orthorhombic Sc3BN [Cmcm, #63]
functional: r²SCAN
atomic volume: 14.7 Å^3/atom

tetragonal V2O5 (vanadium pentoxide) [I4/mmm, #139]
functional: r²SCAN+rVV10
atomic volume: 11.6 Å^3/atom
experimental value: V2O5 (Pmmn): volume = 12.91 Å³/atom (diffraction)